Simulation summary

Compound; Space group; System; lab value; Method; Remark; Volume [Å³ per atom]
rhombohedral Ta2Co3Ru; R-3m, rhombohedral; -; -; DFT (PBEsol); -; 13
Ni2PdPtSi2; P21/m; 2 + 2 superlattice; -; PET-OMat-S (machine-learned potential); -; 13
trigonal gadolinium indate; P-3m1, trigonal; superlattice period 2 + 2; GdInO3 (P63cm): volume 14.27 Å³/atom (273 K, diffraction); r2SCAN meta-GGA; -; 13
NaCl-type strontia; -; -; volume 17.01 Å³/atom (diffraction); DFT (PBEsol); -; 17
orthorhombic LaZr2Si; Cmcm, orthorhombic; -; -; DFT (PBEsol); -; 24
monoclinic TiNbPt2Si2; P21/c, monoclinic; superlattice period 2 + 2; -; r2SCAN meta-GGA; -; 15
rhombohedral PbCdSTe; R3m, rhombohedral; -; -; r2SCAN meta-GGA; -; 33
cubic indium(II) sulfide; Fm-3m, cubic; -; InS (Pnnm): volume 23.29 Å³/atom (diffraction); MACE-MPA-0 (machine-learned potential); -; 23
tetragonal ordered LaNiSn0.5Si0.5N; P4mm, tetragonal; superlattice period 1 + 1; -; HSE06 hybrid DFT; -; 16
monoclinic IrRhSi2; P21/m, monoclinic; superlattice period 1 + 1; -; DFT (PBEsol); -; 14
B19 TiAu; Pmma, orthorhombic; -; TiAu (Pm-3m): volume 17.23 Å³/atom (diffraction); DFT (PBEsol); -; 16
TaWRu4In2; R-3m; 1 + 1 superlattice; -; DFT (PBEsol); -; 15
cubic nickel digermanide; Fm-3m, cubic; -; -; HSE06 hybrid DFT; -; 15
rhombohedral Cu2CrSbTe4; R-3m, rhombohedral; superlattice period 1 + 1; -; MACE-MPA-0 (machine-learned potential); -; 32
orthorhombic ordered Ir2Si0.5Ge0.5; Pmc21, orthorhombic; superlattice period 1 + 1; -; DFT (PBEsol); -; 14
monoclinic Sn2CdGeSeSTe2; Pm, monoclinic; superlattice period 2 + 2; -; rev-vdW-DF2; -; 28
PbSnTe2; R3m; -; -; MS-B86bl; -; 35
cubic magnesia; Fm-3m, cubic; -; volume 9.35 Å³/atom (300 K, diffraction); PET-OMat-S (machine-learned potential); -; 10
PdNiSi; P4/nmm; -; -; N12; -; 12
4H-germanium carbide; P63mc, hexagonal; -; -; r2SCAN meta-GGA; -; 12
monoclinic VPdIr4; C2/m, monoclinic; -; -; DFT (PBEsol); -; 14
Cr8InGa; P4/m; 1 + 1 superlattice; -; r2SCAN meta-GGA; "not the ground state; doubtful"; 12
hexagonal Fe4PtNi; P6/mmm, hexagonal; -; -; EAM (force field); -; 11
HfInN2; P4/nmm; 4 + 4 superlattice; -; r2SCAN meta-GGA; -; 12
cubic RhBiS; P213, cubic; -; -; HSE06 hybrid DFT; -; 19
orthorhombic Hf2MnNi2; Immm, orthorhombic; -; -; PET-OMat-S (machine-learned potential); -; 15
Mo2B3; Cmcm; -; -; SOGGA; -; 9
tetragonal TiTaBi; P4/nmm, tetragonal; -; -; DFT (PBEsol); -; 19
CsBaSb; P4/nmm; -; -; PET-OMAD-S (machine-learned potential); -; 51
monoclinic Ti2NbMo3; C2/m, monoclinic; -; -; PET-MAD-S 1.6 (machine-learned potential); -; 16
rhombohedral Nb3Ti2Mo2; R-3m, rhombohedral; -; -; HISS; -; 17
tetragonal U2SOTe2; P-4m2, tetragonal; superlattice period 1 + 1; -; SevenNet-l3i5 (machine-learned potential); -; 22